Formula	Symmetry	Case	observed	Method	Result
2H-WSe2	P63/mmc	+0.5% biaxial strain in the (0001) plane	unstrained WSe2 (P63/mmc): band gap 1.2 eV (indirect)	HSE06@PBE	calculated E_gap 1.26 eV
IrAg2CuAl2	P-4m2	-	-	PBEsol	atomic volume 17.5 Å³ per atom
tetrataenite (FeNi)	-	-	Fe0.5Ni0.5 (alloy, Fm-3m): saturation moment per atom 1.69 μB (experimental value quoted from Swartzendruber et al.)	optB88-vdW	net magnetic moment μ 1.60 μB/atom
SnZrSr2O6	P4mm	-	-	MACE-MPA-0 (machine-learned potential)	atomic volume 14.3 Å³ per atom
Sn2ZnCdO6	R3	R3 order with 54% unlike pairs	-	PBEsol	hole effective mass (harmonic mean over directions) 1.241 m₀; VRH shear modulus G 50.09 GPa; VRH-averaged elastic modulus E 133.2 GPa; elastic tensor component C11 258.7 GPa; elastic tensor component C12 134.7 GPa; elastic tensor component C13 76.27 GPa
SnVTiS6	-	two-dimensional structure, +1% biaxial strain in its plane	-	r²SCAN	work function 6.14 eV
In3SrLiP4	P-43m	-	-	MACE-MPA-0 (machine-learned potential)	longitudinal wave velocity of the polycrystalline aggregate 4.307 km/s; polycrystalline shear wave velocity 1.892 km/s; Debye temperature derived from elastic moduli 212.7 K
HfTi2CN2	P3m1	-	-	PBE	atomic volume 10.6 Å³ per atom
MnFeGaAs	P21	+2.25% biaxial strain in the (010) plane, other dimensions held	-	PBEsol	electronic density of states near the Fermi level (within about 0.2 eV) 0.681 states/eV per atom; spin polarisation in the vicinity of the Fermi level -56.64 %; maximum atom-resolved spin moment 2.059 μB; strain energy 13.77 meV atom⁻¹; average in-plane stress (tensile positive) 7.343 GPa
niobium monophosphide (NbP)	P-6m2	-2.25% biaxial strain in the (10-10) plane, other dimensions held	-	r²SCAN	mean NN distance 2.499 angstrom; minimum first-shell distance around Nb 2.499 angstrom; longest Nb–X distance (X = first-shell neighbor) 2.506 angstrom
Fe7Co	P-6m2	at 4 GPa	-	r²SCAN	a-axis length 4.847 angstrom; cell parameter along the c axis 3.833 angstrom; density ρ 9.581 g/cm³; mean NN distance 2.372 angstrom; average nearest-neighbor distance at the 12-coordinate Co site 2.397 angstrom
t-zirconium oxide	-	-1.5% biaxial strain in the (001) plane	unstrained ZrO2 (P42/nmc): volume 11.16 Å³/atom (diffraction)	r²SCAN+SOC	atomic volume 11.0 Å³ per atom